| Compound | Space group | System | Functional | Remark | Result | observed |
|---|---|---|---|---|---|---|
| stannite Cu2CdSnSe4 | I-42m | -0.8% biaxial strain in the (001) plane | r²SCAN | - | strain-induced change in total energy 0.616 meV atom⁻¹; mean in-plane stress σ_∥ (positive = tensile) -0.511 GPa | - |
| ordered Zn0.5Hg0.5S0.5Se0.5 | #160 | under uniaxial strain of +2% in the [11-20] direction, other dimensions fixed | PBEsol | doubtful: the gap is so narrow that the bands may be crossed or inverted | calculated band gap 0.1 eV | - |
| AlLi | P-6m2 | - | r²SCAN | - | electronic DOS in a window of about ±0.2 eV centered on the Fermi energy 0.256 states/eV per atom; Fermi velocity averaged over the Fermi surface 9.836 10⁵ m/s | - |
| hexagonal cadmium(II) sulfide | - | - | r²SCAN | - | volume 25 Å³/atom | volume = 25.12 Å³/atom (diffraction) |
| VSe2 | - | sheet, +1% biaxial strain in its plane | HSE06 | not the ground state; doubtful: this k-mesh is coarse for a metal | electron work function 4.8 eV | - |
| Ni6PtPd | #123 | - | PET-OMat-S (machine-learned potential) | - | bulk modulus B_0 197 GPa | - |
| Cu3CTe | #47 | - | PET-OMAD-S (machine-learned potential) | - | volume 15 Å³/atom | - |
| ZnMg2O3 | #164 | uniaxial [0001] strain of -1% | PBE | without LO-TO splitting | top zone-centre optical mode 603 cm⁻¹ | - |
| MnCdSSe | #160 | - | PET-OMat-S (machine-learned potential) | - | heat of formation -0.5 eV per atom | - |
| ZrSrC2I2 | #8 | - | PBEsol | doubtful: it includes the strain energy of another functional's geometry | heat of formation -0.7 eV per atom | - |
| orthorhombic GeS | Pnma | +3% biaxial strain in the (100) plane | rev-vdW-DF2 | - | a 10.42 Å; unit-cell edge length b 3.796 Å; unit cell dimension c 4.405 Å; volumetric mass density 3.992 g/cm^3; average nearest-neighbor distance 2.455 Å; min. Ge–1NN distance 2.455 Å | GeS (Pnma): a = 10.481, b = 3.646, c = 4.299 Å (diffraction, on the paper's own axes); unstrained GeS (orthorhombic, B16 type, Pnma): density = 4.2 g/cm³ |
| CoRu | #156 | biaxially strained by -1% in the (0001) plane | MACE-MPA-0 (machine-learned potential) | - | strain-induced change in total energy 4.254 meV atom⁻¹; mean in-plane stress σ_∥ (positive = tensile) -5.542 GPa | - |